DFT results

r²SCAN gives B2AsP (space group I-42d) a mean atomic volume of 12.6 Å³ per atom.
PBE predicts that A15 niobium-tin has a mean atomic volume of 18.8 Å³ per atom. In experiments on it, the volume is 18.33 Å³/atom (diffraction).
r²SCAN predicts that Ni2U (space group P6/mmm) has a mean atomic volume of 14.7 Å³ per atom. Measurements on Ni2U (P63/mmc) find a volume of 14.69 Å³/atom (diffraction).
r²SCAN gives DyLi3S3 (space group P-31m) a mean atomic volume of 19.1 Å³ per atom.
r²SCAN+U gives La2NiO4 (space group I4/mmm) a mean atomic volume of 13.5 Å³ per atom. As measured, La2NiO4 (I4/mmm) has a volume of 13.52 Å³/atom (diffraction).
r²SCAN gives CuMn12Lu10C18 (space group R3m) a mean atomic volume of 12.2 Å³ per atom.
r²SCAN predicts that Ba2LiNaH6 (space group Fm-3m) has a mean atomic volume of 13.9 Å³ per atom.
r²SCAN predicts that Be3Co4B (space group Im-3m) has a mean atomic volume of 8.1 Å³ per atom.
PBE gives Ga2PtIrY (space group P4/nmm) (non-spin-polarized) a mean atomic volume of 18.4 Å³ per atom.
PBE gives Ta4Cu2O11 (space group P1) (non-spin-polarized) a mean atomic volume of 12.7 Å³ per atom.
PBE predicts that AuCaSi (space group Imm2) has a mean atomic volume of 20.4 Å³ per atom.
r²SCAN+rVV10 predicts that stannite Cu2MnSnSe4 (space group I-42m) has a mean atomic volume of 23.3 Å³ per atom.
r²SCAN gives Sr2BC2N2(CN) (space group P21/m) a mean atomic volume of 16.4 Å³ per atom.
r²SCAN predicts that PdCs3H5 (space group P4/mbm) has a mean atomic volume of 23.0 Å³ per atom.
r²SCAN predicts that Al3Hf5 (space group P63/mcm) has a mean atomic volume of 20.1 Å³ per atom.
r²SCAN gives Be5Zn2Se2I10 (space group P1) a mean atomic volume of 30.1 Å³ per atom.